Calculated properties

HSE06 gives Cl substituting for Br in Y3O4Br (Cmcm) (1 in 4) a lattice constant a of 4.053 Å, a lattice constant b of 11.67 Å, a lattice constant c of 11.59 Å, a mean distance from the doped site to its 24 nearest neighbours of 3.594 Å and a change in volume per atom of -0.444 %.
HSE06 gives a 2D sheet of CaPb₂O₂Cl₂ a lattice constant a of 3.860 Å, a lattice constant b of 12.81 Å and a height between the outermost atoms of 3.757 Å.
r2SCAN gives orthorhombic AgCuIn₄ (Fmmm, no. 69) a lattice constant a of 9.523 Å, a lattice constant b of 9.523 Å and a lattice constant c of 11.21 Å.
r2SCAN gives the point defect Ca_Mg (site 1 of 2) in rhombohedral Mg₂MoInO₆ (R3, no. 146) (site fraction 1/8) a lattice constant a of 5.285 Å, a lattice constant c of 14.05 Å, a mean distance from the doped site to its 6 nearest neighbours of 2.281 Å and a change in volume per atom of 2.205 %.
r2SCAN predicts that the point defect Pd_Ti in orthorhombic ordered Hf₀.₅Ti₀.₅O₂ (Pnc2, no. 30) (site fraction 1/4) has a lattice constant a of 5.074 Å, a lattice constant b of 4.762 Å, a lattice constant c of 5.612 Å, a mean distance from the doped site to its 4 nearest neighbours of 2.001 Å and a change in volume per atom of 0.218 %.
r2SCAN predicts that tetragonal Ba₂SrAlO (P4/mmm, no. 123) (remark: doubtful) has a lattice constant a of 5.526 Å and a mean distance from Ba to its 2 nearest neighbours of 2.763 Å.
r2SCAN gives the point defect Se_At in rhombohedral Ca₂AgO₆At (R3, no. 146) (site fraction 1/4) a lattice constant a of 5.729 Å, a lattice constant c of 14.51 Å, a mean distance from the doped site to its 6 nearest neighbours of 1.825 Å and a change in volume per atom of -4.095 %.
r2SCAN gives tetragonal In₂GaP₃ (P4̄m2, no. 115) a lattice constant a of 4.061 Å and a lattice constant c of 17.35 Å.
r2SCAN gives the point defect Au_Ag in cubic LaPt₄Ag (F4̄3m, no. 216) (site fraction 1/4) a lattice constant a of 7.637 Å, a mean distance from the doped site to its 16 nearest neighbours of 3.200 Å and a change in volume per atom of -0.018 %.
HSE06 gives cubic Rb₂ReI₆ (Fm3̄m, no. 225) (remark: not the ground state) a lattice constant a of 11.57 Å, a density of 4.791 g/cm³, a mean distance to the nearest neighbour of 3.033 Å and a shortest distance between two atoms of 2.729 Å. In experiments on it, a = 11.32 Å (K2PtCl6 type).
r2SCAN gives In substituting for Al in CuAlTe2 (I-42d) (1 in 8) a lattice constant a of 6.069 Å, a lattice constant c of 12.05 Å, a mean distance from the doped site to its 4 nearest neighbours of 2.793 Å and a change in volume per atom of 1.304 %.
r2SCAN gives Ga3AlN3As (Cm) a lattice constant a of 12.54 Å, a lattice constant b of 3.353 Å and a lattice constant c of 5.874 Å.
r2SCAN predicts that I substituting for Te (site 1 of 2) in Mg2Cd2SeTe3 (Pmm2) (1 in 12) has a lattice constant a of 4.611 Å, a lattice constant b of 9.033 Å, a lattice constant c of 6.354 Å, a mean distance from the doped site to its 4 nearest neighbours of 3.068 Å and a change in volume per atom of 1.516 %.
r2SCAN gives hexagonal TiCoAl (P6₃/mmc, no. 194) a lattice constant a of 4.171 Å, a lattice constant c of 10.71 Å, a density of 5.506 g/cm³, a mean distance to the nearest neighbour of 2.511 Å and a shortest distance between two atoms of 2.437 Å.
PBEsol predicts that the point defect Ru_Fe in tetragonal Fe₂CoNi₄ (I4/mmm, no. 139) (dopant: Ru, 25%) has a lattice constant a of 2.472 Å, a lattice constant c of 24.50 Å, a mean distance from the doped site to its 12 nearest neighbours of 2.491 Å and a change in volume per atom of 1.057 %.
r2SCAN predicts that the point defect Mn_Co (6-fold site) in hexagonal Co₂Al₅ (P6₃/mmc, no. 194) (site fraction 1/8) has a lattice constant a of 7.651 Å, a lattice constant c of 7.552 Å, a mean distance from the doped site to its 6 nearest neighbours of 2.376 Å and a change in volume per atom of 1.443 %.
r2SCAN gives the point defect Ag_Fe (site 1 of 4) in tetragonal Fe₄Co₇Pt₃ (P4mm, no. 99) (dopant: Ag, 12.5%) a lattice constant a of 2.769 Å, a lattice constant c of 22.69 Å, a mean distance from the doped site to its 8 nearest neighbours of 2.606 Å and a change in volume per atom of 1.845 %.
rVV10 gives 1T-vanadium disulfide a lattice constant a of 3.245 Å and a lattice constant c of 5.817 Å. Measurements on it find a = 3.22 Å.
r2SCAN predicts that the point defect Co_Ni (13-fold site) in cubic Ni₈N (Fm3̄m, no. 225) (site fraction 1/32) has a lattice constant a of 7.150 Å, a mean distance from the doped site to its nearest neighbour of 1.880 Å and a change in volume per atom of 0.112 %.
r2SCAN+D3(BJ) gives monoclinic ordered WS₁.₅Se₀.₅ (Pc, no. 7) a lattice constant a of 6.568 Å, a lattice constant b of 6.399 Å and a lattice constant c of 5.543 Å.
r2SCAN predicts that the point defect In_Ga in cubic Nb₆PdGa (Pm3̄, no. 200) (site fraction 1/4) has a lattice constant a of 5.186 Å, a mean distance from the doped site to its 12 nearest neighbours of 2.996 Å and a change in volume per atom of 1.086 %.
r2SCAN predicts that rhombohedral Hf₂Ti₅N₇ (R3̄m, no. 166) has a lattice constant a of 3.061 Å and a lattice constant c of 52.32 Å.
r2SCAN gives the point defect P_Te in monoclinic Sc₄CuTe (P2₁/m, no. 11) (dopant: P, 12.5%) a lattice constant a of 5.718 Å, a lattice constant b of 6.014 Å, a lattice constant c of 8.010 Å, a mean distance from the doped site to its 9 nearest neighbours of 2.899 Å and a change in volume per atom of -1.512 %.
r2SCAN predicts that vanadium substituting for niobium (site 1 of 2) in monoclinic Nb₆C₅ (site fraction 1/18) has a lattice constant a of 5.481 Å, a lattice constant b of 9.437 Å, a lattice constant c of 5.469 Å, a mean distance from the doped site to its 5 nearest neighbours of 2.139 Å and a change in volume per atom of -0.987 %.
r2SCAN predicts that Cs2ZnSi (Cmcm) has a lattice constant a of 11.63 Å, a lattice constant b of 7.873 Å and a lattice constant c of 6.658 Å.
r2SCAN predicts that the point defect Be_Sn in rutile tin dioxide (site fraction 1/8) has a lattice constant a of 4.785 Å, a lattice constant c of 3.149 Å, a mean distance from the doped site to its 6 nearest neighbours of 2.135 Å and a change in volume per atom of -1.057 %.
r2SCAN gives the point defect In_Al in tetragonal Zn₃Al (I4/mmm, no. 139) (site fraction 1/8) a lattice constant a of 3.929 Å, a lattice constant c of 7.857 Å, a mean distance from the doped site to its 12 nearest neighbours of 2.853 Å and a change in volume per atom of 1.883 %.
PBEsol gives the point defect Si_As (site 4 of 4) in monoclinic ordered In₀.₈₇₅Ga₀.₁₂₅As (P2, no. 3) (site fraction 1/16) a lattice constant a of 8.529 Å, a lattice constant b of 6.027 Å, a lattice constant c of 9.567 Å, a mean distance from the doped site to its 4 nearest neighbours of 2.532 Å and a change in volume per atom of -0.320 %.
r2SCAN gives vanadium substituting for aluminum (next to 1 N) in rhombohedral Al₆C₃N₂ (R3̄m, no. 166) (site fraction 1/24) a lattice constant a of 3.261 Å, a lattice constant c of 40.21 Å, a mean distance from the doped site to its nearest neighbour of 1.861 Å and a change in volume per atom of 0.183 %.
r2SCAN gives rhombohedral RhCu₅ (R32, no. 155) a lattice constant a of 4.434 Å and a lattice constant c of 12.65 Å.
r2SCAN gives the point defect Te_P (site 1 of 2) in tetragonal MgP₂ (P4₃2₁2, no. 96) (site fraction 1/32) a lattice constant a of 5.340 Å, a lattice constant c of 19.67 Å, a mean distance from the doped site to its 2 nearest neighbours of 2.592 Å and a change in volume per atom of 1.295 %.
r2SCAN predicts that Co2ZrSi2 (I4/mmm) has a lattice constant a of 3.718 Å and a lattice constant c of 9.607 Å.